Simulation summary

Calculations on sillenite TiBi12O20 with B3LYP yield a calculated direct gap Eg^dir of 4.38 eV.
Calculations on marcasite-type OsP2 [#58] with revTPSS yield a calculated direct gap Eg^dir of 1.15 eV.
Calculations on Rb4Ge(P2Se6)2 [Pca21] (on the r2SCAN+rVV10 structure) with G₀W₀@r2SCAN, plus r2SCAN's shift by spin-orbit coupling yield a calculated direct gap Eg^dir of 2.75 eV.
With PBE, we obtain for VNa3B6O13 [#19] (remark: it relaxed far from the starting structure) a calculated direct gap Eg^dir of 3.50 eV.
Calculations on Cs2SO4 [Pnma] with B3LYP yield a calculated direct gap Eg^dir of 6.90 eV.
With HSEsol, we obtain for rutile NiF2 a calculated direct gap Eg^dir of 5.73 eV. When it is measured, the band gap is 9.0 eV.
With B3LYP, we obtain for ZnCaOS [#186] a calculated direct gap Eg^dir of 4.16 eV. Measurements on it find an optical gap of 4.5 eV (the peak of the host exciton's band, not its onset, at 10 K, by luminescence excitation spectroscopy, on a powder).
Calculations on perovskite BaZrS3 [Pnma] (on the r2SCAN+rVV10 structure) with DD-RSH-CAM with spin-orbit coupling yield a calculated direct gap Eg^dir of 1.94 eV. Experiment gives it a band gap of 1.73 eV (perovskite, direct, UV-Vis and photoluminescence).
Calculations on InSmBa2Te5 [#36] (geometry optimized at the r²SCAN+rVV10 level) with DD-r2SCANH (remark: 4f levels left out) yield a calculated direct gap Eg^dir of 1.62 eV.
Calculations on NbCsB2O6 [#31] with HSE06 yield a calculated direct gap Eg^dir of 5.33 eV.
Calculations on LiClO4 [#62] with B3LYP yield a calculated direct gap Eg^dir of 8.38 eV.
Calculations on K2CeP2O8 [#141] with B3LYP yield a calculated direct gap Eg^dir of 3.32 eV. In the lab, K2CeP2O8 (P21/c) shows a band gap of 2.46 eV (optical absorption).
Calculations on BiCu3O2(SeO3)2Cl [Pmmn] with B3LYP yield a calculated direct gap Eg^dir of 3.13 eV.
With r2SCANh, we obtain for K2Zn(CN)4 [Fd-3m] a calculated direct gap Eg^dir of 7.59 eV.
Calculations on RbSb [#19] (geometry optimized at the r²SCAN+rVV10 level) with DD-r2SCANH with spin-orbit coupling yield a calculated direct gap Eg^dir of 1.40 eV. As measured, it has a band gap of 0.88 eV.
Calculations on trirutile Ta2MgO6 with HSE06, corrected for spin-orbit coupling yield a calculated direct gap Eg^dir of 4.50 eV. In experiments on it, the optical gap is 4.28 eV (at an unstated temperature, from the absorption edge in transmission, on a single crystal).